Calculated properties

1. NaMnO4 (I41/a, #88): PBE magnetic moment 0.00 μB/atom
2. Sr2FeInO5 (Ima2): BEEF-vdW magnetic moment 0.00 μB/atom
3. CaUMoO6 (P-1): r2SCAN+U magnetic moment 0.22 μB/atom
4. Yb2Al3Sn3 (Pmmm, #47): r2SCAN magnetic moment 0.00 μB/atom
5. C15 EuPt2: r2SCAN magnetic moment 2.34 μB/atom [measured: net moment = 2.33 μB/atom (by magnetisation measurements, on a single crystal)]
6. CaV3Sb4 (Fmmm): r2SCAN+rVV10 magnetic moment 0.21 μB/atom
7. Ra2MnCl6 (P-3m1, #164): r2SCAN+U magnetic moment 0.00 μB/atom
8. Hg2OI (C2/c): PBE magnetic moment 0.00 μB/atom
9. YCo3B2 (P6/mmm, #191): r2SCAN magnetic moment 0.00 μB/atom
10. Na4Ag3F8 (Cmmm): r2SCAN (remark: the magnetic order is undecided) magnetic moment 0.07 μB/atom
11. Sr2Cu3Ga (P6/mmm, #191): r2SCAN magnetic moment 0.00 μB/atom
12. ZnIn2Te4 (I-42m, #121): r2SCAN+rVV10 magnetic moment 0.00 μB/atom
13. HfPtSi (Pnma, #62): r2SCAN magnetic moment 0.00 μB/atom
14. Al3Cr2V3O12 (R3): r2SCAN+U (remark: the magnetic order is undecided) magnetic moment 0.10 μB/atom
15. Cs3YBr6 (P21/c, #14): r2SCAN+rVV10 magnetic moment 0.00 μB/atom
16. LaMn2B2 (I4/mmm, #139): r2SCAN magnetic moment 0.89 μB/atom